At the DFT-LDA level, Ti substituting for V in Cd2InVAs4 (space group I-4) (1 in 4) (remark: doubtful: it includes the strain energy of another functional's geometry) shows a substitution energy of -0.77 eV.

At the GGA-PBEsol level, PtRaBr2Cl4 (space group C2) shows a formation energy of -1.24 eV per atom.

At the r²SCAN level, Pd2NpGe2(100) surface (space group I4/mmm) (4.1 Å thick) shows a magnetic moment of 0.83 μB per atom.

According to GGA-PBEsol, a thin (100)-oriented layer of Zn5Ir2La5 (roughly 12 angstroms thick, using the ordered phase's crystallographic axes, outermost lanthanum atoms replaced by neodymium) has a magnetic moment of 0.34 μB per atom.

According to HSE, a (001) film of TiIn (about 10 Å thick ({10-10} on the underlying hexagonal axes), with Cd for the outermost In) has a calculated band gap of 0.00 eV.

At the GGA-PBEsol level, Al3Ga2RuSc3(10-10) surface (space group P-62m) (5.7 Å thick) shows a calculated band gap of 0.00 eV.

As measured, Fe2P (hexagonal Fe2P type, P-62m) has a saturation moment per atom of 0.9567 μB (magnetisation). At the r²SCAN level, diiron phosphide (Fe2P) (space group Pnma) (remark: doubtful: it relaxed to a cell whose proportions differ from the given one's by over 8%) shows a magnetic moment of 1.02 μB per atom.

At the vdW-DF-cx level, a two-dimensional (2D) nanosheet of Mo2TaS6 (space group Cm) (2-layer stack) shows a work function of 5.81 eV.

At the HSE level, a P substitutional on Se (P_{Se}) in CuTeSe (space group P213) (with 25% phosphorus) shows a density of states within about 0.4 eV of the Fermi level of 0.508 states/eV per atom.

According to AM05, an Ag substitutional on Ga (Ag_{Ga}) in digallium pentatelluride (Ga2Te5) (space group I4/m) (site fraction 1/8) (remark: doubtful: it includes the strain energy of another functional's geometry) has a substitution energy of 1.86 eV.

According to r²SCAN, MnFe4Co2Ni (space group I4/mmm) has a density of states within about 0.4 eV of the Fermi level of 0.635 states/eV per atom, a spin polarisation near the Fermi level of -46.20 % and a largest spin moment on one atom of 3.002 μB.

At the r²SCAN level, ZrHfCS(11-20) surface (space group R3m) (8.4 Å thick) shows a work function of 3.49 eV.

At the r²SCAN level, AlRu4TiHf2 (space group Pmmm) shows a mean distance from Ti to its 8 nearest neighbours of 2.704 Å.

At the r²SCAN level, a Zn substitutional on Li (Zn_{Li}) in lithium hexafluorotantalate (LiTaF6) (space group R-3) (site fraction 1/4) shows a lattice constant a of 5.110 Å, a lattice constant c of 13.80 Å, a mean distance from the doped site to its 6 nearest neighbours of 2.017 Å and a change in volume per atom of 0.795 %.

At the HSE level, ZrAlTe (space group P4/nmm) shows a density of states within about 0.4 eV of the Fermi level of 0.527 states/eV per atom.

According to r²SCAN, an Ag substitutional on Pd (Ag_{Pd}) (next to 3 Co, 3 Ni and 6 Pd) in Ni4Pd2Co (space group R3m) (with 12.5% silver) has a density of states within about 0.4 eV of the Fermi level of 0.993 states/eV per atom, a spin polarisation near the Fermi level of -69.29 %, a net spin moment of the cell of 21.39 μB and a largest spin moment on one atom of 2.007 μB.

According to GAM, HgAg2GeSe2Te2(110) surface (space group Fmm2) (12.3 Å thick) (remark: doubtful: the cells may differ in a second way, such as a distortion that only some of them made, so their differences needn't come from the stated change) has an electron affinity of 4.67 eV.

At the HSE level, AlV2N(11-20) surface (space group P63/mmc) (7.1 Å thick) shows a calculated band gap of 0.00 eV.

At the rSCAN level, CsCl-type RhIn (space group Pm-3m) shows a density of states within about 0.4 eV of the Fermi level of 0.488 states/eV per atom.

According to r2SCAN+SOC, the neutral B interstitial (B_{i}) in In9Mg2Sr3 (space group C2/m) (pure-element reservoirs, 28-atom supercell) (remark: doubtful: it includes the strain energy of another functional's geometry) has a formation energy of 1.75 eV.

At the GGA-PBEsol level, ScRbTe2 (space group P63/mmc) shows an electron effective mass of 0.59 electron masses.

At the HSE level, Ra2TeF2(101) surface (space group I4/mmm) (8.5 Å thick) shows a calculated smallest direct gap of 2.074 eV.

According to GGA-PBEsol, a thin (101)-oriented layer of AgEuSeF (thickness of about 11 Å, with substitution of the outermost Se by Te) has a spin polarisation near the Fermi level of 98.15 % and a largest spin moment on one atom of 6.725 μB.

According to optB88-vdW, the (010) surface plane of niobium(IV) oxide (NbO2) (space group P-1) (8.6 Å thick) has a work function of 4.78 eV.